compound, symmetry, system, functional, remark, result, experiment
KZrSe2F, "P2_1/m, no. 11", "I replacing Se (I_{Se}) (5-fold site), 1 in every 16 substituted", HSE, -, theoretical width of the largest electronic gap close to EF 1.867 eV; theoretical E_LUMO − E_HOMO 0.000 eV, -
RbZnI3, "C2/m, no. 12", "neutral Rb vacancy (V_{Rb}), 30 atoms per supercell", HSE, -, theoretical width of the largest electronic gap close to EF 4.167 eV; theoretical E_LUMO − E_HOMO 0.000 eV, -
Mg3N2 (magnesium nitride), "P6_3/mmc, no. 194", "S replacing N (S_{N}) (5-fold site), 1 in every 28 substituted", LDA, -, theoretical width of the largest electronic gap close to EF 1.152 eV; theoretical E_LUMO − E_HOMO 0.000 eV, undoped Mg3N2 (Ia-3): band gap 2.8 eV
Hf4Sb2AsP(11-20), "P-3m1, no. 164", thickness t = 5.7 Å, r²SCAN, -, specific surface energy 1.51 J/m^2, -
Li8N2Te, "I4_1md, no. 109", -, DD-r²SCANH, -, theoretical width of the largest electronic gap close to EF 4.038 eV; theoretical E_LUMO − E_HOMO 4.038 eV, -
TiNiP(001), "Pnma, no. 62", thickness t = 10.3 Å, r²SCAN, -, density of states N(E) averaged over approximately EF ± 0.2 eV 0.846 states/eV per atom, -
Pt3ZrTeSe7, "P3m1, no. 156", "neutral Zr self-interstitial (Zr_{i}), 36-atom cell, chemical potentials of the pure elements", N12, doubtful: it includes the strain energy of another functional's geometry, defect formation energy -1.27 eV, -
Mg2PdGa3, "P6_3/mmc, no. 194", -, HSE03, -, density of states N(E) averaged over approximately EF ± 0.4 eV 0.244 states/eV per atom, -
PdNb2S6, C2/m, "Ti substituting for Nb, 1 in 6", LDA, -, density of states N(E) averaged over approximately EF ± 0.4 eV 0.221 states/eV per atom, -
Ag2RhCl6, "R-3, no. 148", -, LDA, -, volume 20.4 Å^3/atom, -
Mg2Zn3S5, "Imm2, no. 44", "Se replacing S (Se_{S}) (next to 3 Mg and 1 Zn), 1 in every 15 substituted", GGA-PBEsol, -, theoretical width of the largest electronic gap close to EF 2.382 eV; theoretical E_LUMO − E_HOMO 2.382 eV, -
NiAgCu2(11-20), "R3m, no. 160", thickness t = 5.3 Å, HSE, doubtful, workfunction 4.12 eV, -